First-principles data

DFT-r2SCAN gives ordered Mn<sub>3</sub>Al<sub>0.5</sub>Ga<sub>0.5</sub>C in Fm-3m a near-Fermi-level density of states (DOS, window half-width ≈ 0.2 eV) of 0.644 states/eV per atom, a near-E<sub>F</sub> spin polarization of -15.79 % and a highest spin moment of any atom of 2.903 μB.
DFT-r2SCAN gives ordered W<sub>0.5</sub>Mo<sub>0.5</sub>O<sub>3</sub> in P4/mmm a calculated energy band gap of 0.19 eV.
optB88-vdW gives SnHfS2Te2 in Pm a V/N of 29.1 A^3/atom.
DFT-PBE gives luzonite-type In<sub>0.75</sub>Ga<sub>0.25</sub>As in P-43m a Vickers hardness H<sub>V</sub> from an empirical formula of 4.120 GPa, a longitudinal sound speed in the polycrystalline material of 4.075 km/s, a polycrystalline shear wave velocity of 2.275 km/s and a Θ<sub>D</sub> (elastic) of 248.0 K.
LAK gives Mn3SO6 in R3 (remark: doubtful: it includes the strain energy of another functional's geometry) a ΔH<sub>f</sub> of -1.58 eV/atom.
Measurements on unstrained As2Te3 (C2/m) find a hole mass of 0.5 m_e. DFT (LDA) predicts that As<sub>2</sub>Te<sub>3</sub> in C2/m ([100] axis strained by +1.6%, remaining dimensions unchanged) (remark: doubtful: the gap is so narrow that the bands may be inverted) has a hole eff. mass (directional harmonic avg.) of 0.113 m_0.
DFT-PBEsol predicts that TiSi2C3 in Cmc21 has a ρ<sub>calc</sub> of 3.499 g/cc, an average nearest-neighbor distance ⟨d<sub>NN</sub>⟩ of 1.905 Å, a lattice parameter along the a axis of 9.647 Å, a b lattice parameter of 5.585 Å, a unit-cell parameter c of 4.935 Å and an average distance from the Ti site to its 4 nearest neighbors of 2.057 Å.
DFT-PBEsol gives CrHfN<sub>2</sub> in P-6m2 a ρ<sub>calc</sub> of 10.75 g/cc, an average nearest-neighbor distance ⟨d<sub>NN</sub>⟩ of 2.129 Å, a lattice parameter along the a axis of 2.994 Å, a unit-cell parameter c of 5.143 Å and an average distance from the Cr site to its 6 nearest neighbors of 2.103 Å.
SevenNet-l3i5+D3(BJ) (machine-learned potential) predicts that In4Te2SeS in P3m1 has a ΔH<sub>f</sub> of -0.38 eV/atom.
DFT-PBE predicts that ordered In<sub>0.5</sub>Ga<sub>1.5</sub>NAs in Pm (at 4 GPa) has a longest center-to-vertex distance in the As coordination polyhedron of 2.622 Å and a relative volume change of -4.309 %.
GLLB-SC predicts that GaInN<sub>4</sub>ScY in P2/m has a conduction-band effective mass of 0.12 m_0.
PBE+D3(BJ) predicts that AlBP<sub>2</sub> in P-3m1 has a lattice parameter along the a axis of 3.247 Å, a unit-cell parameter c of 12.47 Å, a ρ<sub>calc</sub> of 2.911 g/cc and an average nearest-neighbor distance ⟨d<sub>NN</sub>⟩ of 2.109 Å.
Stillinger-Weber (force field) gives ordered Hg<sub>0.8</sub>Zn<sub>0.2</sub>Te in I-4m2 an elastic constant C<sub>44</sub> of 17.51 GPa.
DFT-PBE predicts that CaAl2Si2-type As<sub>2</sub>BaMg<sub>2</sub> in P-3m1 has a ρ<sub>calc</sub> of 4.059 g/cc, an average nearest-neighbor distance ⟨d<sub>NN</sub>⟩ of 2.853 Å, a lattice parameter along the a axis of 4.517 Å, a unit-cell parameter c of 7.775 Å and an average distance from the As site to its 4 nearest neighbors of 2.730 Å.
AM05 gives CaLiSn in P-6m2 a V/N of 24.5 A^3/atom.
HSE06@PBE gives LiBiHf2O6 in C2/m a calculated E<sub>g</sub> (direct) of 4.305 eV.
In the lab, unstrained NiO4W (P2/c) shows a volume of 10.65 Å³/atom (diffraction). DFT-r2SCAN gives wolframite-type NiO<sub>4</sub>W (uniaxial strain ∥ [001]: -1.2%) a V/N of 10.6 A^3/atom.
DFT-PBEsol gives MgHgZnS3 in P3m1 (-0.8% biaxial strain in the (0001) plane) (remark: without LO-TO splitting) a top zone-centre optical mode of 368 cm⁻¹.
DFT-PBEsol gives Cs2PbSnCl6 in P4/mmm a calculated energy band gap of 1.32 eV.
GLLB-SC gives AlNbO4 in Imm2 (remark: doubtful) a conduction-band effective mass of 1.79 m_0.
DFT-PBEsol gives InAlPSb in P3m1 (+2.25% biaxial strain in the (11-20) plane, other dimensions held) an average nearest-neighbor distance ⟨d<sub>NN</sub>⟩ of 2.526 Å, a minimum first-shell distance around Sb of 2.668 Å and a longest center-to-vertex distance in the Sb coordination polyhedron of 2.875 Å.
PET-OMAD-S (machine-learned potential) predicts that Y2Sc4InN7 in Cm has a ΔH<sub>f</sub> of -1.67 eV/atom.
PET-OMat-S (machine-learned potential) predicts that CoNi<sub>2</sub>RuSi<sub>8</sub> in P4/mmm has a bulk modulus K of 159 GPa.
DFT-PBEsol gives Hg3SeTe2 in C222 an energy relative to the I-4m2 ordering of -0.099 meV/atom.